Calculated properties

CdZnGeS4 (Imma)
functional: r2SCAN
effective mass of electrons: 0.18 m_0

covellite CuS
functional: r2SCAN
density of electronic states g(E) within roughly 0.4 eV on either side of the Fermi level: 0.325 states/eV per atom

(110)-oriented body-centered cubic Ra surface, 10.7 Å film
functional: r2SCAN
density of electronic states g(E) within roughly 0.2 eV on either side of the Fermi level: 0.962 states/eV per atom

InGaAl2N4 (Pm), neutral N vacancy (next to 3 Al and 1 Ga), 32-atom cell, from the pure elements
functional: PET-OMat-S (machine-learned potential)
formation energy E_f: 4.1 eV

AlB2-type TaB2, H_i⁰, 24-atom cell
functional: r²SCAN+rVV10
density of electronic states g(E) within roughly 0.4 eV on either side of the Fermi level: 0.297 states/eV per atom

(11-20)-oriented InAlBAs3 surface (P3m1, #156), 5.9 Å film
functional: PBE
E_vac − E_CBM: 4.3 eV

C (R-3m, #166), free-standing 2D crystal, 1 layer
functional: r2SCAN
remark: doubtful
E_vac − E_F: 4.3 eV
experimental value: C (graphene, P63/mmc): work function 4.6 eV (monolayer)

beryllium zinc sulfide BeZn2S3 (P3m1, #156), (11-20) surface plane, 3.7 Å film
functional: HSE06@PBE
theoretical electronic band gap: 4.6 eV